Calculations on C7H5N [Pc, #7] with r2SCAN+D3(BJ) yield a V/N of 10.1 Å³/atom. In the lab, it shows a volume of 10.72 Å³/atom (135 K, diffraction).

With PBEsol, we obtain for InSbSe2 [C2/m, #12] a V/N of 29.6 Å³/atom.

Calculations on TaS2 [Fmm2, #42] with rVV10 yield a V/N of 20.2 Å³/atom. Experimentally, TaS2 (P63/mmc) has a volume of 19.18 Å³/atom (diffraction).

With r²SCAN, we obtain for ZnBe3Te3S [Imm2, #44] (Cm ordered phase, 42% dissimilar pairs) a V/N of 21.9 Å³/atom.